First-principles data

PBEsol+SOC predicts that orthorhombic Ag2CuSn (Pmm2) has a calculated band gap of 0.00 eV.
HSE06@PBE predicts that trigonal GaAlN2 (P3m1) (under biaxial strain of +1.5% in the (0001) plane) has a calculated band gap of 3.79 eV.
RPBE gives cubic RbVF3 (Pm-3m) a net magnetization of 0.00 Bohr magnetons per atom.
WC gives trigonal Ti3ZrNb2N6 (P3m1) (under 8 GPa pressure) a calculated band gap of 0.00 eV.
DFT-PBEsol gives Fe5Co3Ni2 (P4/mmm) a net magnetization of 2.00 Bohr magnetons per atom.
DFT-PBE predicts that LuBi2O4Cl (P4/mmm) (-1% biaxial strain in the (001) plane) (remark: without LO-TO splitting) has a highest optical phonon frequency at Γ of 545 cm^-1.
DFT-PBEsol gives SnSi3Ge4 (Cm) (Cm order with 46% unlike pairs) (remark: doubtful: it includes the strain energy of another functional's geometry) an E_f of 0.07 eV per atom.
DFT-PBE predicts that Al5PAs2Sb2 (Cm) (+2.4% uniaxial strain along [001]) has an a-axis length of 13.79 Å, a unit cell dimension b of 4.140 Å, a lattice parameter c of 10.43 Å, a density of 3.608 g cm⁻³, a nearest-neighbor distance averaged over all atoms of 2.501 Å and a minimum first-shell coordination distance d_min of Sb of 2.648 Å.
DFT-PBEsol predicts that trigonal CdSnSb2 (P3m1) (uniaxial strain ε = +1% along [0001]) has an average volume per atom of 34.3 Å³ per atom.
r2SCAN+rVV10 predicts that high quartz (silicon(IV) oxide) (under biaxial strain of -0.8% in the (0001) plane) (remark: doubtful) has a mh* (harmonic average over directions) of 2.357 m₀.
PET-OMat-S (machine-learned potential) gives monoclinic Tl2BiSbTe4 (C2/m) (uniaxial strain ε = +1.5% along [100]) a total energy per atom referenced to zero strain of 0.525 meV atom⁻¹ and a stress along the uniaxial loading direction (positive for tension) of 0.327 GPa.
DFT-PBEsol gives rhombohedral Zr3CN (R-3) (uniaxial strain ε = +1.6% along [0001]) a density of states N(E) averaged over approximately EF ± 0.2 eV of 0.714 states/eV per atom, a total energy per atom referenced to zero strain of 3.249 meV atom⁻¹ and a stress along the uniaxial loading direction (positive for tension) of 4.537 GPa.
DFT-r2SCAN predicts that famatinite (Cu3SbS4) (under biaxial strain of -3% in the (100) plane) has a lattice parameter c of 10.42 Å, a density of 4.834 g cm⁻³, a nearest-neighbor distance averaged over all atoms of 2.287 Å, a minimum first-shell coordination distance d_min of S of 2.265 Å, a maximum distance from S to its first-shell neighbors of 2.427 Å and a strain component in the direction normal to (100) of 3.849 %. In the lab, unstrained Cu3SbS4 (famatinite, I-42m) shows a density of 4.58 g/cm³. In the lab, unstrained Cu3SbS4 (famatinite, tetragonal, I-42m) shows a = 5.384, c = 10.77 Å.
MACE-MPA-0 (machine-learned potential) predicts that monoclinic GaAl2AsSb2 (Cm) (remark: without LO-TO splitting) has a highest optical phonon frequency at Γ of 309 cm^-1.
DFT-r2SCAN predicts that orthorhombic BaCaSn2O6 (Amm2) has a min. optical phonon freq. at Γ (imag. as negative) of -78.26 cm^-1, a mean clamped-ion dielectric constant of 4.044 and a mean long-wavelength refractive index of 2.011.
revTPSS predicts that Mg2GeSiN4 (P21) has a mh* (harmonic average over directions) of 1.587 m₀.
PET-OMAD-S (machine-learned potential) predicts that orthorhombic TiVSi4 (F222) has an average volume per atom of 13.1 Å³ per atom.
PBEsol+D3(BJ) predicts that rock-salt potassium fluoride (remark: without LO-TO splitting) has a highest optical phonon frequency at Γ of 206 cm^-1. Measurements on it find a highest zone-centre phonon of 185.8 cm⁻¹.
PBE+D3(BJ) predicts that trigonal Mo2S3Se (P3m1) (uniaxial strain ε = +3.6% along [1-100]) has a conduction-band effective mass of 0.62 m₀.
DFT-PBE gives orthorhombic W2SeO9 (Cmmm) (using the W2CrO9 cell parameters) a nearest-neighbor distance averaged over all atoms of 1.874 Å and an average distance from the Se site to its 6 nearest neighbors of 1.854 Å.
DFT-PBEsol predicts that orthorhombic barium metatitanate has a calculated direct gap Eg,dir of 2.867 eV. As measured, BaTiO3 (tetragonal, P4mm) has a smallest direct gap of 3.05 eV (single crystal, 298 K, from k^2 extrapolation, optical absorption edge).
DFT-r2SCAN gives cubic manganese monoselenide (Fm-3m) (remark: without LO-TO splitting) a highest optical phonon frequency at Γ of 128 cm^-1.
revPBE gives hexagonal cesium cadmium tribromide a calculated band gap of 3.10 eV. When it is measured, the optical gap is 4.1 eV (experimental value quoted from earlier work).
rev-vdW-DF2 gives 1T-platinum ditelluride a density of states N(E) averaged over approximately EF ± 0.2 eV of 0.419 states/eV per atom and an avg. Fermi velocity vF of 5.212 10⁵ m/s.
HSE06@PBE predicts that trigonal HfSnS4 (P-3m1) (uniaxial ε_[11-20] = +1.6%, ε⊥ = 0) has a calculated band gap of 1.90 eV.
DFT-r2SCAN predicts that trigonal GeSiCSn (P3m1) (remark: doubtful: it includes the strain energy of another functional's geometry) has an E_f of 0.49 eV per atom.
HSE06@PBE gives a free-standing 2D crystal of Sn2S3Se (under an in-plane biaxial strain of +1%) (remark: doubtful) an ionization potential of 6.81 eV.
DFT-r2SCAN gives tetragonal Ta3W3N4 (P4mm) (uniaxial strain ε = +0.5% along [110]) an average volume per atom of 11.7 Å³ per atom.
DFT-PBEsol predicts that monoclinic Mg2CdZn3O6 (Cm) (under biaxial strain of +0.5% in the (001) plane) (remark: doubtful) has a mh* (harmonic average over directions) of 0.647 m₀.
HSEsol predicts that a free-standing 2D crystal of Ga4Se3S has a calculated direct gap Eg,dir of 3.125 eV.
PET-MAD-S 1.6 (machine-learned potential) predicts that Ti3C2Si MAX phase (under biaxial strain of -0.75% in the (11-20) plane) has an average volume per atom of 12.0 Å³ per atom. When unstrained Ti3C2Si (P63/mmc) is measured, the volume is 11.96 Å³/atom (diffraction).
DFT-PBEsol gives CdZnS2 (P3m1) (-2% biaxial strain in the (11-20) plane) (remark: without LO-TO splitting) a highest optical phonon frequency at Γ of 336 cm^-1.